When tetragonal HfTi3Ga4Sb4 in #107 is calculated with PBEsol, the bulk modulus K is 100 GPa.

We ran r²SCAN on zircon-type hafnium(IV) silicate (uniaxially strained by -1% along [110]) (remark: without LO-TO splitting) and found that its highest-frequency Γ mode without LO–TO splitting is 1029 cm-1. As measured, unstrained HfSiO4 (I41/amd) has a highest zone-centre phonon of 1022 cm⁻¹ (powder, Raman spectroscopy).